| Compound | Symmetry | System | Functional | Result | expt. |
|---|---|---|---|---|---|
| stannite ZnCu2GeS4 | I-42m, No. 121 | - | DFT-r2SCAN | crystal density 4.41 g/cc; decomposition energy ΔEd (compound minus competing phases) -1 meV/atom; cohesion energy 3.68 eV/atom | density = 4.354 g/cm³ (stannite, 300 K, X-ray) |
| tetragonal Ag3GeTe4 | I-42m, No. 121 | (116) surface | r2SCAN+rVV10 | specific surface energy 0.43 J/m2 | - |
| tetragonal Bi3GdO4Cl4 | P4mm, No. 99 | temperature: 300 | Boltzmann equation in r2SCAN+U+rVV10 | frequency-normalised mean phonon broadening at 300 K in r2SCAN+U with van der Waals interactions 2.4 %; relative contribution of phonon coherences to the lattice thermal conductivity at 300 K (BTE, r2SCAN+U) 7.88 % | - |
| tetragonal AlW2Si3 | P4mm, No. 99 | - | DFT-r2SCAN | square root of the Fermi-surface average of v_F² 4.57 10⁵ m/s | - |
| tetragonal Re5Ta4Hf | P4/mmm, No. 123 | (110) surface | DFT-r2SCAN | WF 4.74 eV | - |
| tetragonal HgMgSi2P4 | I-4, No. 82 | - | AMSET without the carriers' screening of phonons (r2SCAN's bands fitted to HSE06's, with spin-orbit coupling) | POP share of the total hole scattering rate at 900 K (pure crystal) 87 %; AMSET peak σS² along the most favorable axis divided by σS² along the least favorable axis at equal p-type doping and 900 K 1.2; peak thermoelectric power factor (PF) for holes along the most favorable axis calculated with AMSET at 900 K 29.6 μW/(cm K²); hole conductivity σp from AMSET (10¹⁹ holes/cm³, 900 K) 10 S/cm; AMSET-calculated mobility at 900 K for a hole concentration of 10¹⁹ cm⁻³ 7 cm²/(V s) | - |
| triclinic Zr5Mg2O12 | P-1, No. 2 | - | DFT-HSE06 | calculated minimum direct band gap 5.72 eV | - |
| Föppl-structure Li2O2 | - | - | DFT-HSE06 | calculated minimum direct band gap 4.44 eV | optical gap = 3.0 eV (powder, 295 K, UV/Vis diffuse reflectance) |
| tetragonal ZnCd4Te5 | I-4, No. 82 | - | DFT-HSE06 | calculated energy band gap 1.63 eV | Cd0.8Zn0.2Te (alloy, F-43m): optical gap = 1.57 eV (300 K, transmission cut-on energy, optical transmission) |
| monoclinic Hf2ScN3 | C2/m, No. 12 | - | r2SCAN, from the optical spectrum | free-carrier plasma frequency ωp 6.97 eV | - |
| tetragonal SnTl2TeSe4 | I4/mcm, No. 140 | - | r2SCAN+rVV10 | modulus of rigidity (G) 14 GPa; Young's modulus 36 GPa | - |
| chalcopyrite SnZnAs2 | - | - | Meep, on r2SCAN+rVV10 with the gap of HSE06 | contrast for dense lines and spaces on the mask 91.8 %; mask-induced best-focus difference between two pitches 10.0 nm | - |
| Nb3Ni2Si | Fd-3m | - | DFT-r2SCAN | degree of current spin polarization (negative when minority-spin dominated) 0.00 %; ωp,min over all directions 1.64 eV; intraband plasma frequency maximised over crystal directions 1.64 eV; ρ × λ 27.7 10⁻¹⁶ Ω m²; ρ0λ along the optimal transport axis 27.7 10⁻¹⁶ Ω m²; resistivity–mean free path product along the least favorable axis 27.7 10⁻¹⁶ Ω m² | - |
| Pd5AlSb | Pnma | (100) surface | DFT-r2SCAN | WF 4.57 eV | - |
| rhombohedral ZrRa4O6 | R-3c, No. 167 | - | DFT-r2SCAN | ΔEf -2.94 eV/atom | - |
| orthorhombic Al2Se2S | Imm2, No. 44 | - | HSE06, with r2SCAN's spin-orbit correction | calculated bandgap of the photodiode absorber 3.26 eV | - |